First-principles data

Li3Ga (Fm-3m) | PBEsol | lowest zone-center optical phonon frequency (negative if imaginary): 207.6 cm-1
Ta2TiCo9 (P-3m1) | PET-MAD-S 1.6 (machine-learned potential) | lowest zone-center optical phonon frequency (negative if imaginary): 110.3 cm-1
half-Heusler VNiSb, at 2.5 GPa | r2SCAN (remark: doubtful) | lowest zone-center optical phonon frequency (negative if imaginary): -147.3 cm-1
RbYS2 (R-3m), on the lattice of CsYS2 | r2SCAN | lowest zone-center optical phonon frequency (negative if imaginary): 61.08 cm-1 | average high-frequency dielectric constant: 4.282 | long-wavelength index of refraction (isotropic average): 2.069 | refractive index difference ne − no: -0.187
MgCdZn2S4 (P-42m) | PBEsol | lowest zone-center optical phonon frequency (negative if imaginary): 67.88 cm-1 | average high-frequency dielectric constant: 5.612 | isotropic average of the lattice thermal conductivity tensor at room temperature: 11.48 W/(m K) | lattice thermal conductivity κ⊥ (normal to c) at room temperature: 11.80 W/(m K) | lattice contribution to the c-axis thermal conductivity at room temperature: 10.83 W/(m K) | mean phonon thermal conductivity κph at room temperature, excluding phonon-isotope scattering: 12.09 W/(m K)
Pr2Zn2Al4SiGe (Amm2) | PET-OMat-S (machine-learned potential) | lowest zone-center optical phonon frequency (negative if imaginary): 79.80 cm-1
SiGe (P63mc) | PET-OMat-S (machine-learned potential) | lowest zone-center optical phonon frequency (negative if imaginary): 52.01 cm-1
Na2MnSnBr6 (R3) | r2SCAN | lowest zone-center optical phonon frequency (negative if imaginary): 50.73 cm-1
LiSe2 (P21/c) | r2SCAN | lowest zone-center optical phonon frequency (negative if imaginary): -53.89 cm-1
Au2BrI (P42cm) | r2SCAN+D3(BJ) | lowest zone-center optical phonon frequency (negative if imaginary): 19.35 cm-1
In2O3 (Pbcn) | r2SCAN | lowest zone-center optical phonon frequency (negative if imaginary): 95.95 cm-1
L21 Co2MnGa, -1% biaxial strain in the (111) plane | PBEsol | lowest zone-center optical phonon frequency (negative if imaginary): 233.2 cm-1
LaRuCoAs2 (I-4m2) | MACE-MPA-0 (machine-learned potential) | lowest zone-center optical phonon frequency (negative if imaginary): 79.31 cm-1
β-Ga2Se3 (Cc), +1.5% biaxial strain in the (010) plane | r2SCAN | lowest zone-center optical phonon frequency (negative if imaginary): 56.26 cm-1 | average high-frequency dielectric constant: 6.902 | long-wavelength index of refraction (isotropic average): 2.627 [measured: unstrained Ga2Se3 (F-43m): refractive index 2.7 (Wemple-DiDomenico fit to the index from reflectance below the gap); unstrained Ga2Se3 (phase not stated): electronic permittivity 8.9]
Mn2AlGe (I4mm) | PBEsol | lowest zone-center optical phonon frequency (negative if imaginary): 114.0 cm-1
W3N (P6322) | HSE06 | lowest zone-center optical phonon frequency (negative if imaginary): 110.6 cm-1
Tl3TaSe4 (I-43m), on the lattice of Tl3TaS4 | SOGGA11 | lowest zone-center optical phonon frequency (negative if imaginary): -50.72 cm-1
YSc2GaO (P4/mmm) | PBEsol | lowest zone-center optical phonon frequency (negative if imaginary): 96.75 cm-1
MgYCu2 (Fm-3m) | r2SCAN | lowest zone-center optical phonon frequency (negative if imaginary): 79.86 cm-1
AuSn (P-6m2) | N12 | lowest zone-center optical phonon frequency (negative if imaginary): 89.94 cm-1
Ba2MnZn2As2O2 (I4/mmm), -1% biaxial strain in the (001) plane | PET-OMat-S (machine-learned potential) | lowest zone-center optical phonon frequency (negative if imaginary): 53.68 cm-1
Ga2Al2P3Bi (P3m1) | PET-OMAD-S (machine-learned potential) | lowest zone-center optical phonon frequency (negative if imaginary): 36.94 cm-1
SrAsH (P21/m), +1.6% biaxial strain in the (010) plane, other dimensions held | HSE06 | lowest zone-center optical phonon frequency (negative if imaginary): 61.49 cm-1
L10 TaIr | PET-OMAD-S (machine-learned potential) | lowest zone-center optical phonon frequency (negative if imaginary): 132.0 cm-1